Simulation summary

| crystal | symmetry | case | method | result | expt. |
|---|---|---|---|---|---|
| ScAlO3 | R-3 | neutral Al vacancy, 40-atom cell | DFT-LDA | net spin magnetic moment per cell 2.998 μB; maximum site-projected spin moment 0.306 μB | - |
| (100) Ga3PAs2 surface | Imm2 | 4.0-Å-thick slab | PBE0@PBE | EA 3.0 eV | - |
| Sb2BiBrI2 | P21 | (100) surface, 8.7 Å film | PBE+D4 | EA 4.2 eV | - |
| InGaNAs | R3m | neutral arsenic-on-gallium antisite defect, vs. pure elements, 28 atoms/cell | PET-OMat-S (machine-learned potential) | formation enthalpy 1.7 eV | - |
| TiSiC2 | P63mc | titanium-site hafnium, 1 in every 8 substituted | DFT (PBEsol) | lattice parameter along the a axis 3.235 Å; cell parameter along the c axis 10.35 Å; ⟨d_NN⟩ (dopant site, 4-fold coordination) 2.099 Å; ΔV/V (per-atom volumes) 1.476 % | - |
| ordered Na0.5Li0.5SbSe2 | Cm | - | DFT (PBEsol) | volume per atom 24 A^3/atom | - |
| Na6PbO5 | I4mm | - | DFT (PBE) | lattice parameter along the a axis 7.824 Å; cell parameter along the c axis 5.635 Å | a = 7.707, c = 5.545 Å (diffraction) |
| GeSi2N4 | P21/m | (010) surface, 6.0 Å film | DFT (PBE) | EA 4.6 eV | - |
| C15 ZrMo2 | - | zirconium-site yttrium, 1 in every 8 substituted | DFT (PBE) | electronic density of states near the Fermi level (within about 0.4 eV) 0.684 states/eV per atom | - |
| Cu3BiS3 | P212121 | Se substituting for S (site 2 of 3), 1 in 12 | DFT (PBE) | calculated largest spacing between adjacent energy levels near the Fermi level 0.631 eV; calculated HOMO-LUMO energy gap ΔE_HL 0.631 eV | undoped Cu3BiS3 (P212121): optical gap = 1.45 eV (approximate value) |
| (010) AlNbO4 surface | Pnc2 | 9.2-Å-thick slab | DFT (PBEsol) | mean NN distance 1.840 Å; z_max − z_min of the slab's atomic positions 8.916 Å; shortest interatomic contact 1.783 Å | - |
| (001) FeB-type TiSi surface | Pnma | 4.9-Å-thick slab | DFT-LDA | γ_surf 2.8 J/m2 | - |